monoclinic ordered In0.25Al0.25Ga0.5P0.75Sb0.25 [Pm] was studied in MACE-MPA-0+D3(BJ) (machine-learned potential), where its volume equals 23.5 Å³ per atom.
Within r2SCAN meta-GGA, rhombohedral AlBiS2 [R-3m] is found to have a volume of 22.0 Å³ per atom.
Within vdW-DF2, tetragonal ordered Rb0.5K0.5CaSb [P4mm] is found to have a volume of 42.0 Å³ per atom.
Within SevenNet-0 (machine-learned potential), cubic NbMo3 [Fm-3m] is found to have a volume of 16.4 Å³ per atom.
Ti2VMoC4 [R3m] was studied in MACE-MPA-0 (machine-learned potential), where its volume equals 9.9 Å³ per atom.
Within PET-OMAD-S+D3(BJ) (machine-learned potential), rhombohedral BiSbTe3 [R3m] is found to have a volume of 30.6 Å³ per atom.
In experiments on Cs2P3 (Fmmm), the volume is 35.29 Å³/atom (diffraction). orthorhombic Cs2P3 [Fmmm] was studied in HSE06 hybrid DFT, where its volume equals 36.6 Å³ per atom.
Within r2SCAN meta-GGA, tetragonal Ru2Ir3Zn [P4/mmm] is found to have a volume of 13.9 Å³ per atom.
Ta7NbN8 [P-6m2] was studied in GGA-PBEsol, where its volume equals 10.4 Å³ per atom.
trigonal Ba3Ta2CrO9 [P-3m1] was studied in r2SCAN meta-GGA, where its volume equals 13.3 Å³ per atom.
orthorhombic BaPd2Zn2 [Fmmm] was studied in r2SCAN meta-GGA, where its volume equals 20.9 Å³ per atom.
Within r2SCAN meta-GGA, monoclinic SnPbGe3Si [Cm] is found to have a volume of 27.0 Å³ per atom.
monoclinic Zr2Ti2C3 [C2/m] was studied in r2SCAN meta-GGA, where its volume equals 13.4 Å³ per atom.
monoclinic Bi2In3SbTe9 [Cm] was studied in rVV10, where its volume equals 34.0 Å³ per atom.
Within PET-OMat-S+D3(BJ) (machine-learned potential), monoclinic BiRhBr6 [C2] is found to have a volume of 30.7 Å³ per atom.
Within MS-PBEl, cubic TiOsRuSi [F-43m] is found to have a volume of 13.4 Å³ per atom.